{"compound": "α-GeS", "system": "free-standing 2D crystal, 3 layers", "method": "rVV10", "E_vac − E_CBM [eV]": 3.6, "experiment": "GeS (Pnma): electron affinity = 4.11 eV (photoemission ionisation energy minus band gap)"}
{"compound": "AlLiS2", "space_group": "I-42d, no. 122", "method": "r2SCAN", "remark": "doubtful: it includes the strain energy of another functional's geometry", "formation energy per atom [eV/atom]": -1.5}
{"compound": "Ni6Pt", "space_group": "C2/m, no. 12", "system": "(1 0 0) slab, 5.0 Å film", "method": "PET-OMat-S (machine-learned potential)", "surface energy σ [J m⁻²]": 2.4}
{"compound": "trigonal Te", "system": "(0001) slab, 11.9 Å film", "method": "r2SCAN", "surface energy σ [J m⁻²]": 0.5}
{"compound": "Ta4HfC5", "space_group": "C2/m, no. 12", "system": "(1 0 0) slab, 4.6 Å film", "method": "PBEsol", "computed energy gap [eV]": 0.0}
{"compound": "CoFe", "space_group": "Imma", "system": "(001) surface, 11.9 Å film", "method": "PBE", "computed energy gap [eV]": 0.0, "experiment": "bulk CoFe (phase not stated): band gap = 0 eV (metallic, no gap)"}
{"compound": "Hf2Te3S3", "system": "I_Te (site 3 of 3) in a sheet, under +1% of biaxial strain in its plane, 1 in 12", "method": "PBE", "electron work function [eV]": 4.8}
{"compound": "wurtzite CdSe", "space_group": "P63mc", "system": "(10-10) surface, 18.6 Å film", "method": "r2SCAN", "ionization potential [eV]": 5.9, "experiment": "CdSe (P63mc): ionisation energy = 6.62 eV (photoemission)"}
{"compound": "Nb2SC MAX phase", "method": "PBE", "N(E) within ~0.2 eV of E_F [states/eV per atom]": 0.404}
{"compound": "L12 Co3Ta", "space_group": "Pm-3m, no. 221", "method": "PBE", "N(E) within ~0.2 eV of E_F [states/eV per atom]": 0.868, "mean Fermi velocity ⟨v_F⟩ [10⁵ m/s]": 2.752}
{"compound": "Ruddlesden-Popper PbBa2O4", "space_group": "I4/mmm, no. 139", "system": "(0 0 1) slab, 20.1 Å film", "method": "r2SCAN", "ionization potential [eV]": 4.2}
{"compound": "GaInSe2", "space_group": "P-3m1, no. 164", "system": "free-standing 2D crystal, 2 layers", "method": "HSE06@PBE", "computed energy gap [eV]": 1.7}